Calculated properties

At the SevenNet-l3i5 (machine-learned potential) level, LiNi [Pm$\bar{3}$m, no. 221] shows an E$_{form}$ of 0.11 eV per atom.

At the non-SCC DFTB (tight binding) level, SiO2 [P6422] (-2.4% biaxial strain in the (11-20) plane) shows a volume per atom of 12.7 Å^3/atom. In the lab, unstrained SiO2 (P6222) shows a volume of 13.23 Å³/atom (diffraction).

According to PBE+U, HgFe$_{5}$O$_{8}$ [I$\bar{4}$m2, no. 119] has an E$_{form}$ of -1.50 eV per atom.

According to HSE06@PBE, TlBiSe$_{2}$ [R$\bar{3}$m, no. 166] has a computed direct band gap of 0.561 eV.

At the PET-OMAD-S (machine-learned potential) level, TlAlPAs [Pmm2, no. 25] shows a VRH shear modulus G of 28.05 GPa, a modulus of elasticity (Hill average) of 73.04 GPa, a Poisson's ratio ν$_{H}$ in the Hill approximation of 0.302, a v$_{L}$ (polycrystal) of 4.188 km s⁻¹, a polycrystalline transverse sound velocity of 2.230 km s⁻¹ and a Θ$_{D}$ (elastic) of 254.3 K.

According to GGA-PBE, InBiCr$_{2}$O$_{6}$ [R3, no. 146] has a magnetic moment of 0.60 Bohr magnetons per atom.

According to GGA-PBE, an ultrathin sheet of SnGeSe$_{2}$ (uniaxial Δa/a$_{0}$ = +1%, with a the shortest lattice vector) has an a-axis lattice constant of 4.149 Å, a cell length b of 4.388 Å, an average nearest-neighbour interatomic distance of 2.626 Å, a height difference Δz between the highest and lowest atoms of 2.691 Å, a shortest center-to-vertex distance in the Ge coordination polyhedron of 2.546 Å and a longest Ge bond length in the first coordination shell of 2.700 Å.

At the vdW-DF-cx level, LiAgB2C2 [P-3m1] shows a density of states within about 0.2 eV of the Fermi energy of 0.097 states/eV per atom.

According to GGA-PBE, Y2CaSe4 [Fd-3m] has a computed band gap of 2.16 eV.

At the LDA level, GeS [Cmcm, no. 63] (using the GeSe cell parameters) shows a computed band gap of 1.08 eV. As measured, unstrained GeS (orthorhombic layered alpha-GeS, Pnma) has a band gap of 1.69 eV (0 K, optical absorption).

According to SevenNet-0 (machine-learned potential), CrTiZrN$_{3}$ [Imm2, no. 44] (+2% equibiaxial strain in (001), other strain components zero) has a strain energy E$_{s}$ of 15.21 meV per atom and an average in-plane stress (tensile positive) of 11.32 GPa.

At the GLLB-SC level, double perovskite Cs$_{2}$AgInF$_{6}$ [Fm$\bar{3}$m, no. 225] (+1.5% [001] uniaxial strain) (remark: doubtful) shows a directionally averaged hole effective mass (harmonic mean) of 1.788 m₀.

According to GGA-PBEsol, Lu$_{2}$ScAlO$_{6}$ [P$\bar{6}$m2, no. 187] has an E$_{form}$ of -3.43 eV per atom.

At the GGA-PBEsol level, B5N3P2 [R3m] shows a density of states within about 0.2 eV of the Fermi energy of 0.060 states/eV per atom.

According to GGA-PBEsol, CaTi$_{2}$ZrO$_{6}$ [Fm$\bar{3}$m, no. 225] has an E$_{form}$ of -2.85 eV per atom.

At the HSE level, tetragonal PbTiO3 [P4mm] shows a computed direct band gap of 3.734 eV.